## lanthanum orthoferrite (LaFeO3)
vdW-DF-cx results
cell length a: 5.397 Å
length of lattice vector b: 7.627 Å
lattice parameter c: 5.466 Å
experimental value: a = 5.56, b = 7.85, c = 5.56 Å (orthorhombic perovskite, 300 K, Pnma setting, neutron powder diffraction, on the paper's own axes)

## KNb3O8 (potassium triniobate) [Cmcm, No. 63]
LAK results
cell length a: 3.800 Å
length of lattice vector b: 21.311 Å
lattice parameter c: 9.012 Å
experimental value: a = 3.799, b = 21.16, c = 8.903 Å (diffraction, on the paper's own axes)

## covellite copper(II) sulfide [P6_3/mmc, No. 194]
r2SCAN-L results
magnetization M: 0.00 μ_B/atom

## KY(TeO3)2 [Pnma, No. 62]
LDA results
enthalpy of formation: -2.14 eV atom⁻¹

## chalcopyrite LiGaTe2 [I-42d]
LDA results
volume per atom: 28.1 Å3/atom

## cubic perovskite potassium zinc fluoride
HSE06 results
theoretical smallest valence-to-conduction band separation at the same k-point: 7.86 eV

## zircon-type yttrium arsenate [I4_1/amd, No. 141]
SCAN results
enthalpy of formation: -2.63 eV atom⁻¹

## CsSmGeSe4 [P2_12_12_1, No. 19]
RPBE results
remark: 4f levels left out
theoretical band gap: 1.75 eV
experimental value: band gap 2.2 eV

## rock salt lithium iodide
r²SCAN results
compression modulus: 20 GPa
experimental value: bulk modulus 19.16 GPa (rock salt, single crystal, 295 K, adiabatic, ultrasonic pulse)

## AlB2-type VB2 [P6/mmm]
optB88-vdW results
volume per atom: 7.9 Å3/atom
experimental value: volume 7.93 Å³/atom (295 K, diffraction)

## A15 trimolybdenum silicide [Pm-3n, No. 223]
r2SCAN+D4 results
volume per atom: 14.5 Å3/atom
experimental value: volume 14.64 Å³/atom (diffraction)

## alpha-tantalum
r2SCAN+D4 results
longitudinal sound velocity: 4.20 km/s
shear wave velocity: 2.01 km/s
Debye temperature (ΘD): 256 K
experimental value: longitudinal speed of sound 4162 m/s (isotropic, derived from tabulated elastic moduli), transverse speed of sound 2 km/s (293 K), Debye temperature 245 K (bcc, calorimetric, approximate)